Calculated properties

r2SCAN+rVV10 run on BaMg4Cd4 (space group I4/mmm) finished: mass density = 5.03 g cm⁻³, E_compound − E_competing phases = 20 meV atom⁻¹, E_coh per atom = 1.83 eV atom⁻¹, D(E_F) = 0.39 per eV per atom
HSE run on tungsten sulfide WS2 (space group #187) finished: calculated energy gap = 1.93 eV [measured: WS2 (P-6m2): optical gap = 2.0 eV (film, 1 layer, photoluminescence)]
HSE run on half-Heusler LiZnSb finished: E_f = -0.46 eV atom⁻¹
r²SCAN run on La-Pt compound La3Pt2 (space group #148) finished: magnetic moment = 0.00 μ_B/atom